Within LDA, the trigonal ordered Ga0.5Al0.5BN2 (11-20) surface in P3m1 (4.3 Å film) is found to have a calculated Eg^dir of 1.523 eV.
Within HSE06@PBE, the (110) surface of ZrGeTe4 in Cmc21 (3.8 Å film) is found to have a calculated Eg^dir of 2.071 eV.
the trigonal ordered Mg0.25Zn0.75O (11-20) surface in P3m1 (8.1 Å film) was studied in GGA-PBEsol, where its calculated Eg^dir equals 1.644 eV. Experiment gives Mg0.25Zn0.75O (alloy, wurtzite, P63mc) a band gap of 3.8 eV (film, 300 K, optical absorption).
Within PBE0@PBE, the (100) surface of InGaAlN3 in P21 (9.8 Å film) is found to have a calculated Eg^dir of 3.175 eV.
the β-Ge3N4 (0001) surface (6.2 Å film) was studied in HSE06@PBE, where its calculated Eg^dir equals 2.113 eV.
Within HSE06@PBE, monoclinic ordered Al0.4In0.2Ga0.4P0.6As0.4 in Cm is found to have a calculated Eg^dir of 1.835 eV.
Within GGA-PBE, the rhombohedral scandium zinc aluminum oxide ScZnAlO4 (11-20) surface in R3m (6.4 Å film) is found to have a calculated Eg^dir of 3.381 eV.
Within HSE06@PBE, a 2D slab of trigonal HfSSe in P3m1 (3 layers) is found to have a calculated Eg^dir of 2.511 eV.
Within GLLB-SC, the orthorhombic ordered In0.5Al0.5P (100) surface in Pmn2_1 (6.0 Å film) is found to have a calculated Eg^dir of 2.756 eV. Experiment gives In0.5Al0.5P (alloy, F-43m) a smallest direct gap of 2.69 eV (film, 5 K).
Within LDA, trigonal Al3P2As in P3m1 is found to have a calculated Eg^dir of 2.288 eV.
the zinc-blende CdSe (110) surface (6.5 Å film) was studied in HSE06@PBE, where its calculated Eg^dir equals 2.274 eV. Measurements on bulk CdSe (zincblende, F-43m) find a band gap of 1.7 eV (300 K).
The (001) surface of rutile (TiO2) (7.4 Å film) was studied in HSE, where its calculated Eg^dir equals 3.209 eV. In experiments on bulk TiO2 (rutile, P42/mnm), the smallest direct gap is 3.2 eV.
the 2H-GaP (11-20) surface (7.6 Å film) was studied in HSE06@PBE, where its calculated Eg^dir equals 2.569 eV. Experimentally, GaP (P63mc) has a band gap of 2.19 eV (nanostructure, film, 10 K, photoluminescence excitation).
Within HSE06@PBE, the monoclinic GeSi2N4 (010) surface in P2_1/m (5.9 Å film) is found to have a calculated Eg^dir of 2.963 eV.
A 2D slab of monoclinic ordered Bi2Se0.5Te2.5 in P2/m (2 layers) was studied in HSE, where its calculated Eg^dir equals 0.885 eV.
InGaZnO4 in R3m was studied in GGA-PBEsol, where its calculated Eg^dir equals 1.179 eV. In the lab, InGaZnO4 (R-3m) shows a band gap of 3.27 eV (powder, optical gap).